Calculated properties

DFT-PBEsol predicts that BiSbSe2Te (R3m) has a calculated bandgap of 0.31 eV. In the lab, BiSbSe2Te (tetradymite solid solution, R-3m) shows a band gap of 0.3 eV (77 K, scanning tunneling spectroscopy).
PET-OMat-S (machine-learned potential) predicts that ordered Cd$_{0.5}$Hg$_{0.5}$O (P4/mmm) (under biaxial strain of +3% in the (001) plane) has an E$_{strain}$ of 7.030 meV atom⁻¹ and an avg. in-plane stress (+ = tension) of 2.391 GPa.
DFT-PBE predicts that tin tungsten oxide (SnWO$_{5}$) (Pmc2$_{1}$) has a lattice parameter a of 3.770 angstrom, a length of lattice vector b of 6.204 angstrom, a lattice parameter c of 10.84 angstrom, a theoretical density of 5.010 g/cm^3, a mean NN distance of 1.886 angstrom and a d$_{min}$(W–first shell) of 1.808 angstrom.
PET-MAD-S 1.6 (machine-learned potential) predicts that In2GaAlSb4 (R3m) (-0.5% uniaxial strain along [11-20]) has a cell volume per atom of 32.0 Å^3/atom.
DFT-r2SCAN gives BaTiO3 (I4/m) (+1% biaxial strain in the (001) plane) a lattice parameter a of 12.73 angstrom, a lattice parameter c of 3.819 angstrom, a theoretical density of 5.008 g/cm^3, a mean NN distance of 1.979 angstrom, a d$_{min}$(O–first shell) of 1.808 angstrom and a maximum first-shell bond length around oxygen of 1.976 angstrom. When unstrained BaTiO3 (P4mm) is measured, the density is 5.9 g/cm³.
MACE-MPA-0 (machine-learned potential) gives HfTaCN (P3m1) a cell volume per atom of 11.8 Å^3/atom.
DFT-PBE gives V$_{3}$Pd$_{5}$Pb$_{2}$ intermetallic (R-3m) a cell volume per atom of 17.1 Å^3/atom.
DFT-HSE06 gives CaZnO2 (P3m1) (-4.5% biaxial strain in the (11-20) plane, other dimensions held) a calculated bandgap of 3.45 eV.
DFT (LDA) predicts that manganese telluride (MnTe) (R-3m) has a largest atomic spin magnetic moment of 4.029 Bohr magnetons. In experiments on MnTe (NiAs type, P63/mmc), the ordered moment is 5 μB (for Mn).
DFT (LDA) gives hafnium tantalum boride (HfTaB$_{2}$) (P4/mmm) a calculated bandgap of 0.00 eV.
GFN1-xTB (tight binding) gives ordered GaP$_{0.4}$As$_{0.4}$Sb$_{0.2}$ (R3m) a minimum optical phonon frequency ω$_{min}$ at the Γ point (imaginary modes negative) of 26.81 cm⁻¹.
DFT-r2SCAN predicts that rutile niobium dioxide (P4$_{2}$/mnm) (under 6 GPa) has a lattice parameter a of 4.911 angstrom, a lattice parameter c of 2.865 angstrom, a theoretical density of 6.005 g/cm^3, a mean NN distance of 1.988 angstrom, a d$_{min}$(Nb–first shell) of 1.988 angstrom and a maximum first-shell bond length around niobium of 2.063 angstrom. Experiment gives NbO2 (rutile type, P42/mnm) at ambient pressure a = 4.84, c = 2.99 Å (powder) and a density of 5.9 g/cm³.